Compound & Space group & Case & observed & Functional & Remark & Result \\
\hline
tetragonal AgInSe$_{2}$ & - & ε_[110] = -1.5%, uniaxial & unstrained AgInSe2 (I-42d): volume 27.00 Å³/atom (diffraction) & DFT-PBEsol & - & volume 27.2 A^3/atom \\
CdIn$_{2}$GeSb$_{2}$As$_{2}$ & Fmm2, no. 42 & - & - & DFT-PBEsol & - & calculated density 5.665 g/cm³; average nearest-neighbor distance 2.588 Å; lattice constant a 8.793 Å; unit-cell edge length b 8.812 Å; c 12.23 Å; average distance from As to its 4 nearest neighbors 2.621 Å \\
Sr$_{2}$CaIn$_{3}$Bi$_{6}$ & C2/m, no. 12 & - & - & DFT-HSE06 & - & volume 30.7 A^3/atom \\
NbCoSi & F$\bar{4}$3m, no. 216 & - & - & DFT-r2SCAN & - & bulk modulus B 208 GPa \\
fluorite CaF$_{2}$ & - & - & band gap 12.0 eV & TASK & - & calculated VBM–CBM gap 10.52 eV \\
KGaSiS$_{4}$ & I$\bar{4}$, no. 82 & - & - & vdW-DF2 & - & m$_{e}$* 0.50 m_0 \\
W4Mo & P-1 & - & - & DFT-r2SCAN & - & lattice constant a 3.172 Å; unit-cell edge length b 5.242 Å; c 5.246 Å; calculated density 17.41 g/cm³; average nearest-neighbor distance 2.738 Å; average distance from Mo to its 8 nearest neighbors 2.740 Å \\
MgAl2O4 spinel & Fd-3m & - & - & DFT-HSE06 & - & calculated VBM–CBM gap 7.18 eV \\
LiNaNb$_{2}$O$_{6}$ & Pmm2, no. 25 & - & - & SG4 & doubtful & directionally averaged hole effective mass (harmonic mean) 1.781 m_0 \\
Rb$_{2}$I$_{2}$Br$_{3}$Cl & R3m, no. 160 & - & - & DFT-r2SCAN & - & calculated density 3.905 g/cm³; average nearest-neighbor distance 2.911 Å; lattice constant a 6.350 Å; c 25.57 Å; mean shortest distance from Br to any other atom 2.707 Å; mean shortest distance from Cl to any other atom 2.585 Å \\
CoNi$_{3}$ & R$\bar{3}$m, no. 166 & biaxial ε$_{∥}$ = +2.4%, (0001) plane & - & PBEsol+SOC & - & calculated VBM–CBM gap 0.00 eV \\
Ti2Au2In3Ga & Fmmm & - & - & DFT-r2SCAN & - & formation energy per atom -0.29 eV per atom \\
YAlGa & P-6m2 & - & - & DFT-HSE06 & doubtful: it includes the strain energy of another functional's geometry & formation energy per atom -0.67 eV per atom \\
CaZnSi & P6$_{3}$/mmc, no. 194 & - & - & DFT-HSE06 & - & density of states within about 0.2 eV of the Fermi energy 0.136 states/eV per atom \\
Zr$_{3}$PdPt$_{2}$Zn$_{3}$In$_{3}$ & Imm2, no. 44 & under 10 GPa & - & DFT-HSE06 & - & density of states within about 0.4 eV of the Fermi energy 0.290 states/eV per atom \\
Au2Al2STeSe2 & C2 & - & - & MS0 & - & m$_{e}$* 0.23 m_0 \\
Cs$_{2}$Ba$_{2}$AsSb & P4mm, no. 99 & under 2 GPa & - & r2SCAN+D4 & doubtful & static dielectric constant 12.2 \\
Pb2Ti3O8 & C2/m & - & - & LDA+U & - & directionally averaged hole effective mass (harmonic mean) 0.674 m_0 \\
2H-ZnSe & - & under 3 GPa & ZnSe (wurtzite, P63mc) at ambient pressure: band gap 2.83 eV (300 K) & DFT (LDA) & - & calculated VBM–CBM gap 1.44 eV \\
CoPt5 & P-62m & - & - & DFT-PBEsol & - & calculated density 19.70 g/cm³; average nearest-neighbor distance 2.709 Å; lattice constant a 4.724 Å; c 4.509 Å; average of the 12 shortest interatomic distances from the Pt site 2.740 Å \\
CsNaPdH2 & I4mm & - & - & DFT-PBEsol & - & directionally averaged hole effective mass (harmonic mean) 0.584 m_0 \\
Ti2WIn & P4/mmm & - & - & DFT-r2SCAN & - & volume 17.4 A^3/atom \\
BeMgCd2Te4 & P-42m & - & - & DFT-r2SCAN & - & ε$_{∞}$ (isotropic average) 6.708; isotropically averaged refractive index n(λ → ∞) 2.590; optical anisotropy Δn (n$_{e}$ − n$_{o}$) 0.025 \\
Hf$_{4}$SnS$_{6}$Se$_{4}$ & P3m1, no. 156 & - & - & r2SCAN+D3(BJ)-ATM & - & m$_{e}$* 0.54 m_0 \\
HfNb$_{2}$TaC$_{4}$ & Pmm2, no. 25 & - & - & DFT-PBEsol & - & Debye temperature from elastic wave velocities 658.4 K \\
Mg$_{2}$Sc$_{6}$N & Fm$\bar{3}$m, no. 225 & - & - & DFT (LDA) & - & calculated VBM–CBM gap 0.00 eV \\
Mn$_{3}$ZnC & Pm$\bar{3}$m, no. 221 & biaxial ε$_{∥}$ = -2.4%, (110) plane & - & MS-B86bl & - & calculated VBM–CBM gap 0.00 eV \\
CdSbS$_{2}$Br & C2/m, no. 12 & - & - & AM05 & - & calculated minimum direct energy gap 1.589 eV \\
Ba$_{2}$ScTaO$_{6}$ & P4/mmm, no. 123 & - & Ba2ScTaO6 (Fm-3m): band gap 4.66 eV (powder, diffuse reflectance) & HSEsol & - & calculated minimum direct energy gap 4.381 eV \\
InAsO$_{4}$ & I$\bar{4}$, no. 82 & - & - & DFT-PBEsol & doubtful & directionally averaged hole effective mass (harmonic mean) 4.325 m_0 \\
Cu$_{4}$SnSiS$_{6}$ & Cm, no. 8 & biaxial ε$_{∥}$ = -1.2%, (001) plane & - & DFT-PBEsol & - & energy relative to the unstrained structure 2.520 meV atom⁻¹; average in-plane stress (tensile positive) -1.848 GPa \\
La$_{2}$Pd$_{2}$GeAs & P$\bar{6}$m2, no. 187 & under 1 GPa & - & rev-vdW-DF2 & - & calculated VBM–CBM gap 0.00 eV \\